compound & symmetry & system & experimental value & functional & remark & result \\
\hline
CsMg$_{3}$CdAs$_{3}$ & Pmm2 & - & - & DFT-PBEsol & - & theoretical smallest direct gap 1.115 eV \\
silicon tetrafluoride & C2/c & - & - & HSE06+D3(BJ) & - & theoretical smallest direct gap 10.36 eV \\
Sr5N2Se2 & C2/m & at 4 GPa & - & DFT-HSE06 & - & theoretical smallest direct gap 1.925 eV; hole mass (harmonic mean over directions) 1.164 m_e \\
Pb$_{2}$Cd$_{2}$SnSe$_{5}$ & P$\bar{1}$ & at 3 GPa & - & optB88-vdW & - & theoretical smallest direct gap 0.975 eV \\
B$_{2}$NP & Pmn2$_{1}$ & - & - & DFT-HSE06 & - & theoretical smallest direct gap 1.567 eV; hole mass (harmonic mean over directions) 0.348 m_e \\
Y$_{4}$GaScN$_{6}$ & C2/m & - & - & DFT-HSE06 & - & theoretical smallest direct gap 2.305 eV \\
HgCdZnSe$_{3}$ & Imm2 & - & - & DFT-HSE06 & - & theoretical smallest direct gap 1.094 eV \\
Na4Li4HfTiO8 & P-1 & - & - & M08-SO & - & theoretical smallest direct gap 6.785 eV \\
HfZr$_{2}$Pt$_{4}$Bi$_{4}$ & I$\bar{4}$2m & - & - & DFT-r2SCAN & doubtful: two programs disagree under PBEsol & theoretical smallest direct gap 0.700 eV \\
C10Br8N2 & P21/c & - & - & DFT (LDA) & - & theoretical smallest direct gap 2.126 eV \\
fluorite-type silica & - & - & SiO2 (P42/mnm): optical gap = 8.75 eV (single crystal, 290 K, optical absorption threshold) & DD-PBE0 & - & theoretical smallest direct gap 4.387 eV \\
copper(I) phosphide & Pm$\bar{3}$m & - & - & DFT (LDA) & - & theoretical smallest direct gap 0.469 eV \\